Calculated properties

ScMnGe (P-62m)
functional: HISS
calculated band gap: 0.0 eV

Ag3BiCa3P2 (P-6, hexagonal)
functional: GGA-PBEsol
shear modulus (Hill average): 37.29 GPa
Young's modulus (Hill average): 94.34 GPa
elastic constant C11: 114.4 GPa
elastic constant C12: 42.35 GPa
elastic constant C13: 43.40 GPa
elastic constant C33: 114.5 GPa

BiCu3Te4 (I-42m, tetragonal)
functional: MACE-MPA-0 (machine-learned potential)
lowest optical phonon at the zone centre (negative if imaginary): 41.39 cm⁻¹

CuPd2Pt3 (P-3m1, trigonal), at 9 GPa
functional: r²SCAN
density of states within about 0.2 eV of the Fermi level: 1.391 states/eV per atom

Co2Sn5Y4 (C2/m, monoclinic), +0.5% biaxial strain in the (010) plane
functional: r²SCAN
density of states within about 0.4 eV of the Fermi level: 0.607 states/eV per atom
energy relative to the unstrained cell: 0.540 meV/atom
mean in-plane stress, positive in tension: 0.721 GPa

Ge4Sn2STe5 (P3m1)
functional: LDA
volume: 26 Å³ per atom

CoMn (P3m1, trigonal), -1.2% biaxial strain in the (10-10) plane
functional: PBEsol+DMFT
calculated band gap: 0.0 eV

Al6NbZr (Amm2, orthorhombic)
functional: PET-MAD-S 1.6 (machine-learned potential)
bulk modulus: 105 GPa

Cl (Cmce)
functional: r2SCAN+D3(BJ)
volume: 26 Å³ per atom
expt.: volume = 28.86 Å³/atom (113 K, diffraction)

Nb3Ir (Pm-3n), -1.2% biaxial strain in the (111) plane
functional: HSE
density of states within about 0.2 eV of the Fermi level: 0.283 states/eV per atom

HfCrAl6 (P4/mmm), spins parallel
functional: HSE
calculated band gap: 0.0 eV

CaCo2Si2 (I4/mmm, tetragonal)
functional: PET-OMat-S (machine-learned potential)
formation energy: -0.6 eV per atom